With LDA, we obtain for a free-standing 2D crystal of WSeTe in P6₃mc (thickness 1 layer) (remark: doubtful) an E_vac − E_CBM of 4.26 eV. Calculations on the ordered CuIn₀.₅Al₁.₅(110) surface in Fmm2 (d_slab = 8.8 Å) with PBE yield a surface formation energy of 0.83 J/m². With PBE, we obtain for the (001) surface of MgGeO3 in C2/m (17.8 Å film) an average nearest-neighbour interatomic distance of 1.882 Å and a z_max − z_min of the slab's atomic positions of 16.26 Å. With r2SCAN, we obtain for the RbAuI₃(100) surface in C2/m (d_slab = 17.6 Å) an E_vac − E_CBM of 4.55 eV. Calculations on Se in P3₁21 with PET-OMat-S+D3(BJ) (machine-learned potential) yield an arithmetic mean of the Voigt and Reuss shear moduli of 15.01 GPa, a Hill-averaged Young's modulus of 37.57 GPa, an elastic stiffness coefficient c11 of 34.93 GPa, an elastic stiffness coefficient c12 of 10.30 GPa, an elastic stiffness coefficient c13 of 22.41 GPa and an elastic stiffness coefficient c33 of 70.67 GPa. Measurements on it find a shear modulus of 9 GPa, a Young's modulus of 23.4 GPa (trigonal, isotropic value calculated from elastic data), a C11 of 18.7 GPa (hexagonal, single crystal, 300 K), a C12 of 7.1 GPa (hexagonal, single crystal, 300 K), a C13 of 20.2 GPa (at room temperature, on a single crystal) and a C33 of 74.1 GPa (hexagonal, single crystal, 300 K). With PBE, we obtain for C substituting for N in MoN in P63/mmc (1 in 16) a density of electronic states g(E) within roughly 0.4 eV on either side of the Fermi level of 0.382 states/eV per atom. With r2SCAN+rVV10, we obtain for substitutional Li on the Cu site (LiCu) (site 5 of 6) in Cu₁₅Al₄ in P4/mmm (dopant: Li, 6.67%) a density of electronic states g(E) within roughly 0.4 eV on either side of the Fermi level of 0.293 states/eV per atom. With PBE, we obtain for a (100)-cut slab of ordered Zr₀.₅Ti₀.₅Si (roughly 8 angstroms thick, using the ordered phase's crystallographic axes, outermost titanium atoms replaced by vanadium) a vacuum work function of 3.93 eV. With r2SCAN, we obtain for a neutral As-on-Br antisite in KSn2AsBr2 in P-6m2 (24-atom cell, from the pure elements) (remark: doubtful: it includes the strain energy of another functional's geometry) a defect formation enthalpy ΔH_f of 2.22 eV. Calculations on the ordered Ge₀.₅Si₀.₅O₂(100) surface in P4̄2₁m (d_slab = 8.6 Å) with PBE yield a calculated lowest direct band-gap energy E_dir of 2.892 eV. With r2SCAN, we obtain for the PtPd₂Ni₃Si₃(010) surface in Amm2 (d_slab = 5.3 Å) a density of electronic states g(E) within roughly 0.2 eV on either side of the Fermi level of 0.319 states/eV per atom. Calculations on a free-standing 2D crystal of ordered SnS₀.₅Se₁.₅ in Cm (2 monolayers) with PBE+D3(BJ) (remark: doubtful) yield an E_vac − E_CBM of 5.19 eV.